| Formula | Symmetry | Theory | Cell volume per atom [A^3/atom] | measured |
|---|---|---|---|---|
| Rh2Si2Se | P-1 | r2SCAN+rVV10 | 17.5 | - |
| V$_2$MoO$_7$ | P$\bar{1}$, No. 2 | r2SCAN+U+rVV10 | 12.2 | - |
| Te$_2$S | P3m1, No. 156 | r2SCAN+rVV10 | 28.6 | - |
| Ba$_2$V$_2$Se$_5$ | I4/mmm, No. 139 | DFT-r2SCAN | 34.0 | - |
| Cu$_3$InAlBi$_3$ | P$\bar{1}$, No. 2 | r2SCAN+rVV10 | 22.5 | - |
| Y$_2$PtP$_2$S | P2$_1$/m, No. 11 | r2SCAN+rVV10 | 20.0 | - |
| Li$_2$B$_3$O$_4$N | I$\bar{4}$m2, No. 119 | DFT-r2SCAN | 6.8 | - |
| SrRu$_2$O$_6$ | P$\bar{3}$1m, No. 162 | DFT-r2SCAN | 13.8 | - |
| Re$_3$B | R$\bar{3}$c, No. 167 | DFT-r2SCAN | 12.8 | Re3B (Cmcm): volume = 12.21 Å³/atom (diffraction) |
| Ti$_2$RuO$_6$ | Cmmm, No. 65 | r2SCAN+U | 10.5 | - |
| Co$_3$TiS$_5$ | P$\bar{3}$m1, No. 164 | r2SCAN+rVV10 | 15.0 | - |
| Ge$_2$TcO$_6$ | Pnnm, No. 58 | DFT-HSE06 | 9.8 | - |
| Cu$_3$Si$_2$Bi$_3$ | P1, No. 1 | r2SCAN+rVV10 | 21.8 | - |
| CsNa$_5$Te$_3$ | P4$_2$/mnm, No. 136 | HSEsol | 36.9 | - |
| LaRh$_4$Si$_4$ | I4/m, No. 87 | DFT-r2SCAN | 17.1 | - |
| BaZnO | I4/mmm, No. 139 | DFT-r2SCAN | 19.1 | - |